We ran r²SCAN-L on CrB-type NbB (Cmcm) and found that its atomic volume is 11 Å3/atom. When it is measured, the volume is 11.39 Å³/atom (diffraction).

When Ti2V3CN4 (P-6m2) (in the Ti2Nb3CN4 lattice) is calculated with HSE06, the calculated VBM–CBM gap is 0.0 eV.

When RbZn2AlS4 (I-42m) is calculated with vdW-DF-cx (remark: doubtful), the directional harmonic mean hole mass ⟨1/mh*⟩⁻¹ is 1.917 m_0.

We ran PBEsol on Fr3Cs3H2F4 (C2/m) and found that its polycrystalline P-wave velocity is 2.353 km/s, its polycrystalline transverse sound velocity is 1.294 km/s and its ΘD (elastic) is 140.6 K.